Within PBE0@PBE, a (11-20)-oriented surface of ordered Mg<sub>0.5</sub>Cd<sub>0.5</sub>Te in #156 (film thickness 9.2 Å) is found to have a theoretical band gap of 3.52 eV.
Within r2SCAN+SOC, the (110) surface of AgCuIn4 in Cmme (9.4 Å film) (remark: doubtful: it includes the strain energy of another functional's geometry) is found to have an E<sub>surf</sub> of 0.55 J m⁻².
A (101)-oriented surface of tetragonal HfO<sub>2</sub> (film thickness 8.8 Å) was studied in DFT-PBE, where its EA equals 2.51 eV. Experiment gives HfO2 (phase not stated) an electron affinity of 2.7 eV.
The (001) surface of rock-salt SnTe in Fm-3m (15.7 Å film) was studied in DFT-PBE (remark: doubtful: it includes the strain energy of another functional's geometry), where its E<sub>surf</sub> equals 0.16 J m⁻².
orthorhombic Cu2GeSe3 in Imm2 was studied in DFT-PBEsol (remark: doubtful: it includes the strain energy of another functional's geometry), where its ΔE<sub>f</sub> equals -0.22 eV/atom. Experiment gives it a formation enthalpy of -173.9 kJ/mol (298 K, EMF).
ZnIn<sub>2</sub>Te<sub>2</sub>Se<sub>2</sub> in #42 was studied in PET-OMat-S (machine-learned potential), where its G<sub>VRH</sub> equals 15.34 GPa, its Young's modulus (Voigt–Reuss–Hill average) equals 38.70 GPa, its largest normal-mode wavenumber at the simulation cell's Brillouin-zone center equals 186.7 cm-1, its mixing energy relative to ZnIn<sub>2</sub>Se<sub>4</sub> and ZnIn<sub>2</sub>Te<sub>4</sub> in the I-42m structure equals 8.334 meV per atom, its Poisson's ratio (Hill) equals 0.261 and its longitudinal sound speed in the polycrystalline material equals 3.008 km/s.
F replacing O (2-fold site) in InVO<sub>3</sub> in #155 (with 4.17% fluorine) was studied in DFT-r2SCAN, where its density of states within about 0.4 eV of the Fermi energy equals 0.210 states/eV per atom, its spin polarization near the Fermi level equals 98.57 %, its total magnetic moment per cell equals 17 Bohr magnetons and its maximum atom-resolved spin moment equals 1.663 Bohr magnetons.
Within DFT-PBE, WMoP₃As in #8 is found to have a ΔE<sub>f</sub> of -0.36 eV/atom.
Within DFT (LDA), Fe replacing Mn in CaMnAsBi in #119 (+3% biaxial strain in the (001) plane (indexed on the ordered cell), 1 in 10) (remark: doubtful: the moment doesn't fit the electron count, so bands are partly filled on this k-mesh) is found to have a total magnetic moment per cell of 0.539 Bohr magnetons and a maximum atom-resolved spin moment of 3.546 Bohr magnetons.
Within DFT (LDA), Co replacing Pd (site 1 of 2) in Pd<sub>3</sub>Ni<sub>4</sub>Ge<sub>4</sub>Si in #42 (1 out of 6) (remark: doubtful: it includes the strain energy of another functional's geometry) is found to have a substitution energy E<sub>sub</sub> of 0.95 eV.
carrollite (CuCo<sub>2</sub>S<sub>4</sub>) was studied in DFT (LDA), where its atomic volume equals 14.2 Å3/atom. Experiment gives it a volume of 15.14 Å³/atom (diffraction).
A (11-20)-oriented surface of ordered CdSe<sub>0.5</sub>Te<sub>0.5</sub> in #156 (film thickness 8.8 Å) was studied in HSE06+D3(BJ), where its valence band maximum below the vacuum level equals 6.05 eV.
rock-salt CaTe was studied in HSE06@PBE, where its theoretical maximum bandgap in the neighbourhood of the Fermi energy equals 2.331 eV and its theoretical HOMO-LUMO gap equals 2.331 eV. In the lab, CaTe (Fm-3m) shows an optical gap of 4.1 eV.
A (110)-oriented surface of Ta<sub>2</sub>VC<sub>3</sub> in #139 (film thickness 8.8 Å) was studied in PET-MAD-S 1.6 (machine-learned potential), where its E<sub>surf</sub> equals 1.52 J m⁻².
The (10-11) surface of GaAlO3 in R-3 (12.1 Å film) was studied in optB88-vdW (remark: doubtful: it includes the strain energy of another functional's geometry), where its E<sub>surf</sub> equals 2.15 J m⁻².
A (010)-oriented surface of Ti<sub>2</sub>PtNiSi<sub>2</sub> in #11 (film thickness 7.4 Å) was studied in DFT-PBE, where its density of states within about 0.2 eV of the Fermi energy equals 0.847 states/eV per atom.
A sheet of SnGeH (Br substituted for the outermost H atoms) was studied in r2SCAN+rVV10, where its work function φ equals 5.97 eV.
Within DFT-r2SCAN, neutral H at an interstitial site in PbAl<sub>2</sub>S<sub>4</sub> in #66 (28-atom cell, μ<sub>i</sub> = μ<sub>i</sub>(pure element)) (remark: doubtful: it includes the strain energy of another functional's geometry) is found to have a formation energy E<sub>f</sub> of 2.06 eV.
Within DFT (LDA), Cd replacing Al (site 3 of 3) in TiTaAl<sub>6</sub> in #65 (1-in-24 doping, with +1.5% equibiaxial strain parallel to (001), a {110} plane of the underlying tetragonal lattice) is found to have a substitution energy E<sub>sub</sub> of 1.13 eV.
A (11-20)-oriented surface of MgPbSSe in #160 (film thickness 8.1 Å) was studied in DFT-HSE06, where its theoretical smallest direct gap equals 2.781 eV.
Within SevenNet-l3i5 (machine-learned potential), Bi replacing Sn (next to 4 Ge) in ordered Sn<sub>0.5</sub>Ge<sub>0.25</sub>Si<sub>0.25</sub> in #156 (1 out of 16) is found to have a substitution energy E<sub>sub</sub> of 0.56 eV.
Se replacing N (next to 4 Hf and 2 Nb) in Hf<sub>3</sub>NbN<sub>4</sub> in #221 (with 6.25% selenium) was studied in DFT-PBEsol, where its density of states within about 0.4 eV of the Fermi energy equals 0.342 states/eV per atom.
Within DFT-PBE, As replacing P in zinc-blende GaP in #216 (1 out of 16) is found to have a theoretical maximum bandgap in the neighbourhood of the Fermi energy of 1.450 eV and a theoretical HOMO-LUMO gap of 1.450 eV. When GaP (F-43m) is measured, the band gap is 2.24 eV (p-type).
Mn replacing Ni (site 2 of 2) in ThNi in #62 (1 out of 16) was studied in DFT-PBEsol, where its density of states within about 0.4 eV of the Fermi energy equals 0.943 states/eV per atom.